Simulation summary

1. wurtzite ZnSe (P63mc), -1% biaxial strain in the (0001) plane: Stillinger-Weber (force field) cell volume per atom 22.5 Å3/atom; vs experiment: unstrained ZnSe (P63mc): volume = 22.39 Å³/atom (diffraction)